Calculated properties

TbPdAl₅ (P4/mmm); DFT (r2SCAN) (remark: without LO-TO splitting); highest zone-center phonon frequency: 336 cm⁻¹
UCoP₂ (P4/nmm), +3% uniaxial strain along [001]; MGGAC (remark: doubtful); density of states within about 0.2 eV of the Fermi level: 0.568 states/eV per atom; spin polarisation near the Fermi level: 49.49 %; largest spin moment on one atom: 2.049 μB
HfV2N2 (Immm); DFT (r2SCAN); volume: 12 Å³ per atom
LaPd₆Pb (P4/mmm); DFT (PBEsol); formation energy: -0.5 eV per atom
Cs₂NaNF₆ (Fm3̄m); rev-vdW-DF2; mean electron effective mass: 1.56 electron masses
ZrRuFeGe (F4̄3m); DFT (PBEsol); lowest optical phonon at the zone centre (negative if imaginary): 190.9 cm⁻¹; onset of strong absorption (10 per μm): 0.730 eV; reflectance at 589 nm: 54.30 %; refractive index at 589 nm: 4.713; extinction coefficient at 589 nm: 2.935; refractive index at 193 nm: 1.796
Mg₂HfZrN₄ (P2/m); DFT (PBEsol) (remark: doubtful); static dielectric constant: 47
AlS₂ (P1̄), on the lattice of GaS2; BEEF-vdW; shear modulus (Hill average): 10.60 GPa; Young's modulus (Hill average): 25.82 GPa; Poisson's ratio (Hill average): 0.218
SrMgNiPdSi₂ (P2/m); DFT (PBEsol); density of states within about 0.4 eV of the Fermi level: 0.443 states/eV per atom
C4H6O2S2 (P-1); DD-r2SCANH; theoretical band gap: 5.6 eV
Y₄Ir₃Au (P4/mmm), at 3 GPa; r2SCAN-L; volume: 20 Å³ per atom
TaAlW₂Mo₂ (I4/mmm); DFT (r2SCAN); density: 13.34 g/cm³; mean distance to the nearest neighbour: 2.730 Å; lattice constant a: 4.521 Å; lattice constant c: 18.70 Å; mean distance from the Al site to its 8 nearest neighbours: 2.736 Å
TiGeSe₄O₁₂ (P1̄); DFT (r2SCAN); volume: 15 Å³ per atom
W4VB6 (Cmmm), on the lattice of Ta4VB6; DFT (r2SCAN); density of states within about 0.4 eV of the Fermi level: 0.412 states/eV per atom
ZnTe (zinc telluride), +2.4% shear strain between [110] and [001]; HISS; theoretical band gap: 2.6 eV [observed: unstrained ZnTe (cubic, F-43m): band gap = 2.25 eV (300 K)]
Sc₃GaAl₃N₇ (R3m), -1% uniaxial strain along [1-100]; hybrid DFT (HSE06); theoretical smallest direct gap: 3.092 eV
VCu₃ (Pm3̄m); r2SCAN+SOC; density of states within about 0.2 eV of the Fermi level: 0.508 states/eV per atom; largest spin moment on one atom: 2.352 μB; largest orbital moment on one atom, in size: 0.012 μB
HfFeNiSi₂ (I4̄m2); DFT (r2SCAN); formation energy: -0.6 eV per atom
γ-Si3N4 (Fd-3m), +0.8% uniaxial strain along [110]; GFN1-xTB (tight binding); volume: 9 Å³ per atom [observed: unstrained Si3N4 (P63/m): volume = 10.39 Å³/atom (200 K, diffraction)]
NaBeAs (P4/nmm); TASK; mean electron effective mass: 0.41 electron masses
Hf₂FeAl (P4/mmm), spins parallel; AM05; density of states within about 0.4 eV of the Fermi level: 0.666 states/eV per atom; spin polarisation near the Fermi level: 31.79 %; largest spin moment on one atom: 1.124 μB
Ca₅CrSe₆ (C2/m); DFT (r2SCAN); formation energy: -2.0 eV per atom
Ba₄Bi₂S (I4/mmm); MACE-MPA-0+D3(BJ) (machine-learned potential) (remark: without LO-TO splitting); highest zone-center phonon frequency: 256 cm⁻¹
V₂S₃O₉ (P1); PBE+U; lattice constant a: 7.422 Å; lattice constant b: 8.021 Å; lattice constant c: 8.023 Å